Simulation summary

With the Boltzmann equation for a metal (on r2SCAN's electron-phonon coupling, with PBEsol's spin-orbit correction), we obtain for Pt2Te3 (#166) a r2SCAN electron mean free path at room temperature, including any spin-orbit correction of 10.2 nm, an intrinsic (phonon-limited) resistivity ρe-ph at room temperature (r²SCAN plus SOC correction, if any) of 32.96 μΩ cm, an electrical resistivity of a square nanowire 8 nm wide at room temperature (r2SCAN, with any SOC correction) of 48.4 μΩ cm, an electron transport relaxation time τtr at room temperature (Drude model, r2SCAN, incl. any SOC correction) of 17.6 fs, a ratio of the largest to the smallest principal resistivity of 4.23 and a ρel-ph (T = 300 K, lowest-resistivity direction) of 24.57 μΩ cm.

Calculations on Ta2VRe2 (#107) with the Boltzmann equation for a metal (on r2SCAN's electron-phonon coupling, with PBEsol's spin-orbit correction) yield a r2SCAN electron mean free path at room temperature, including any spin-orbit correction of 35.5 nm, an intrinsic (phonon-limited) resistivity ρe-ph at room temperature (r²SCAN plus SOC correction, if any) of 4.98 μΩ cm, an electrical resistivity of a square nanowire 8 nm wide at room temperature (r2SCAN, with any SOC correction) of 24.5 μΩ cm, an electron transport relaxation time τtr at room temperature (Drude model, r2SCAN, incl. any SOC correction) of 44.5 fs, a ratio of the largest to the smallest principal resistivity of 1.72 and a ρel-ph (T = 300 K, lowest-resistivity direction) of 4.28 μΩ cm.

With the Boltzmann equation for a metal (on r2SCAN's electron-phonon coupling, with PBEsol's spin-orbit correction), we obtain for HfNbC (#31) a r2SCAN electron mean free path at room temperature, including any spin-orbit correction of 6.3 nm, an intrinsic (phonon-limited) resistivity ρ at room temperature of 30.46 μΩ cm, an electrical resistivity of a square nanowire 8 nm wide at room temperature (r2SCAN, with any SOC correction) of 24.6 μΩ cm, an electron transport relaxation time τtr at room temperature (Drude model, r2SCAN, incl. any SOC correction) of 12.5 fs, a maximum-to-minimum directional resistivity ratio from r2SCAN with any spin-orbit coupling correction of 3.53 and an electrical resistivity due to phonon scattering at room temperature in the direction of highest conductivity (r²SCAN plus any spin-orbit coupling correction) of 16.26 μΩ cm.

Calculations on MgBeBN (P63/mmc) with phonons alone in r2SCAN, at 300 K yield a r2SCAN electron mean free path at room temperature, including any spin-orbit correction of 11.0 nm and an intrinsic (phonon-limited) resistivity ρ at room temperature of 47.82 μΩ cm.

Calculations on HfTa2N (P4/nmm) with the Boltzmann equation for a metal (on r2SCAN's electron-phonon coupling, with PBEsol's spin-orbit correction) yield a r2SCAN electron mean free path at room temperature, including any spin-orbit correction of 3.5 nm, an intrinsic (phonon-limited) resistivity ρe-ph at room temperature (r²SCAN plus SOC correction, if any) of 38.15 μΩ cm, an electrical resistivity of a square nanowire 8 nm wide at room temperature (r2SCAN, with any SOC correction) of 44.7 μΩ cm, an electron transport relaxation time τtr at room temperature (Drude model, r2SCAN, incl. any SOC correction) of 6.6 fs, a ratio of the largest to the smallest principal resistivity of 1.79 and a ρel-ph (T = 300 K, lowest-resistivity direction) of 32.53 μΩ cm.

With phonons alone in r2SCAN, at 300 K, we obtain for Ti2NbB6 (#166) a r2SCAN electron mean free path at room temperature, including any spin-orbit correction of 18.3 nm and an intrinsic (phonon-limited) resistivity ρe-ph at room temperature (r²SCAN plus SOC correction, if any) of 5.77 μΩ cm.

Calculations on Ba2N (#166) with phonons alone in r2SCAN, at 300 K yield a r2SCAN electron mean free path at room temperature, including any spin-orbit correction of 7.9 nm and an intrinsic (phonon-limited) resistivity ρe-ph at room temperature (r²SCAN plus SOC correction, if any) of 65.21 μΩ cm.

Calculations on Hf2BeB3 (Pmm2) with the Boltzmann equation for a metal (on r2SCAN's electron-phonon coupling, with PBEsol's spin-orbit correction) yield a r2SCAN electron mean free path at room temperature, including any spin-orbit correction of 13.5 nm, an intrinsic (phonon-limited) resistivity ρ at room temperature of 9.97 μΩ cm, an electrical resistivity of a square nanowire 8 nm wide at room temperature (r2SCAN, with any SOC correction) of 20.8 μΩ cm, an electron transport relaxation time τtr at room temperature (Drude model, r2SCAN, incl. any SOC correction) of 17.2 fs, a maximum-to-minimum directional resistivity ratio from r2SCAN with any spin-orbit coupling correction of 1.25 and an electrical resistivity due to phonon scattering at room temperature in the direction of highest conductivity (r²SCAN plus any spin-orbit coupling correction) of 8.84 μΩ cm.

With phonons alone in r2SCAN, at 300 K, we obtain for Mg3B5C (#155) a r2SCAN electron mean free path at room temperature, including any spin-orbit correction of 54.1 nm and an intrinsic (phonon-limited) resistivity ρ at room temperature of 3.82 μΩ cm.

Calculations on Ba4O3 (#166) with phonons alone in r2SCAN, at 300 K yield a r2SCAN electron mean free path at room temperature, including any spin-orbit correction of 4.3 nm and an intrinsic (phonon-limited) resistivity ρ at room temperature of 82.96 μΩ cm.

With the Boltzmann equation for a metal (on r2SCAN's electron-phonon coupling, with PBEsol's spin-orbit correction), we obtain for Hf5Zr2N2 (#12) a r2SCAN electron mean free path at room temperature, including any spin-orbit correction of 1.5 nm, an intrinsic (phonon-limited) resistivity ρe-ph at room temperature (r²SCAN plus SOC correction, if any) of 153.18 μΩ cm, an electrical resistivity of a square nanowire 8 nm wide at room temperature (r2SCAN, with any SOC correction) of 145.8 μΩ cm, an electron transport relaxation time τtr at room temperature (Drude model, r2SCAN, incl. any SOC correction) of 5.7 fs, a maximum-to-minimum directional resistivity ratio from r2SCAN with any spin-orbit coupling correction of 1.55 and an electrical resistivity due to phonon scattering at room temperature in the direction of highest conductivity (r²SCAN plus any spin-orbit coupling correction) of 126.86 μΩ cm.

With phonons alone in r2SCAN, at 300 K, we obtain for ZrTi4C5 (#166) a r2SCAN electron mean free path at room temperature, including any spin-orbit correction of 18.7 nm and an intrinsic (phonon-limited) resistivity ρ at room temperature of 17.49 μΩ cm.

Calculations on Y3C2 (#164) with phonons alone in r2SCAN, at 300 K yield a r2SCAN electron mean free path at room temperature, including any spin-orbit correction of 9.8 nm and an intrinsic (phonon-limited) resistivity ρ at room temperature of 41.67 μΩ cm.

With phonons alone in r2SCAN, at 300 K, we obtain for Sc2TcCu (#123) a r2SCAN electron mean free path at room temperature, including any spin-orbit correction of 7.3 nm and an intrinsic (phonon-limited) resistivity ρe-ph at room temperature (r²SCAN plus SOC correction, if any) of 17.69 μΩ cm.

Calculations on Hf4ZrAl3C7 (#156) with the Boltzmann equation for a metal (on r2SCAN's electron-phonon coupling, with PBEsol's spin-orbit correction) yield a r2SCAN electron mean free path at room temperature, including any spin-orbit correction of 14.3 nm, an intrinsic (phonon-limited) resistivity ρe-ph at room temperature (r²SCAN plus SOC correction, if any) of 32.99 μΩ cm, an electrical resistivity of a square nanowire 8 nm wide at room temperature (r2SCAN, with any SOC correction) of 48.1 μΩ cm, an electron transport relaxation time τtr at room temperature (Drude model, r2SCAN, incl. any SOC correction) of 18.1 fs, a ratio of the largest to the smallest principal resistivity of 24.27 and a ρel-ph (T = 300 K, lowest-resistivity direction) of 22.44 μΩ cm.

Calculations on Ti4Be5Si3 (#31) with phonons alone in r2SCAN, at 300 K yield a r2SCAN electron mean free path at room temperature, including any spin-orbit correction of 6.3 nm and an intrinsic (phonon-limited) resistivity ρ at room temperature of 27.56 μΩ cm.

With phonons alone in r2SCAN, at 300 K, we obtain for Ti3BeB5 (Pmma) a r2SCAN electron mean free path at room temperature, including any spin-orbit correction of 17.1 nm and an intrinsic (phonon-limited) resistivity ρ at room temperature of 8.62 μΩ cm.

Calculations on BiIn3Te2 (#139) with the Boltzmann equation for a metal (on r2SCAN's electron-phonon coupling, with PBEsol's spin-orbit correction) yield a r2SCAN electron mean free path at room temperature, including any spin-orbit correction of 6.7 nm, an intrinsic (phonon-limited) resistivity ρe-ph at room temperature (r²SCAN plus SOC correction, if any) of 29.90 μΩ cm, an electrical resistivity of a square nanowire 8 nm wide at room temperature (r2SCAN, with any SOC correction) of 41.3 μΩ cm, an electron transport relaxation time τtr at room temperature (Drude model, r2SCAN, incl. any SOC correction) of 5.9 fs, a ratio of the largest to the smallest principal resistivity of 1.78 and a ρel-ph (T = 300 K, lowest-resistivity direction) of 25.52 μΩ cm.

Calculations on Ni2Si3 (P63/mmc) with phonons alone in r2SCAN, at 300 K yield a r2SCAN electron mean free path at room temperature, including any spin-orbit correction of 11.2 nm and an intrinsic (phonon-limited) resistivity ρe-ph at room temperature (r²SCAN plus SOC correction, if any) of 9.93 μΩ cm.

In experiments on Mo2Ga2C (P63/mmc), the resistivity is 52.5 μΩ cm (polycrystal, 295 K). With phonons alone in r2SCAN, at 300 K, we obtain for Mo2Ga2C (#194) a r2SCAN electron mean free path at room temperature, including any spin-orbit correction of 6.5 nm and an intrinsic (phonon-limited) resistivity ρ at room temperature of 27.55 μΩ cm.

Calculations on Zr3N2 (#167) with phonons alone in r2SCAN, at 300 K yield a r2SCAN electron mean free path at room temperature, including any spin-orbit correction of 5.1 nm and an intrinsic (phonon-limited) resistivity ρe-ph at room temperature (r²SCAN plus SOC correction, if any) of 44.72 μΩ cm.

With phonons alone in r2SCAN, at 300 K, we obtain for Y3NiRh2 (#62) a r2SCAN electron mean free path at room temperature, including any spin-orbit correction of 6.2 nm and an intrinsic (phonon-limited) resistivity ρ at room temperature of 45.31 μΩ cm.

With the Boltzmann equation for a metal (on r2SCAN's electron-phonon coupling, with PBEsol's spin-orbit correction), we obtain for Bi4As3Se (#6) a r2SCAN electron mean free path at room temperature, including any spin-orbit correction of 2.6 nm, an intrinsic (phonon-limited) resistivity ρe-ph at room temperature (r²SCAN plus SOC correction, if any) of 117.34 μΩ cm, an electrical resistivity of a square nanowire 8 nm wide at room temperature (r2SCAN, with any SOC correction) of 102.3 μΩ cm, an electron transport relaxation time τtr at room temperature (Drude model, r2SCAN, incl. any SOC correction) of 3.2 fs, a maximum-to-minimum directional resistivity ratio from r2SCAN with any spin-orbit coupling correction of 1.81 and an electrical resistivity due to phonon scattering at room temperature in the direction of highest conductivity (r²SCAN plus any spin-orbit coupling correction) of 83.95 μΩ cm.

Calculations on Zr5Al3C (#193) with phonons alone in r2SCAN, at 300 K yield a r2SCAN electron mean free path at room temperature, including any spin-orbit correction of 2.0 nm and an intrinsic (phonon-limited) resistivity ρ at room temperature of 103.38 μΩ cm.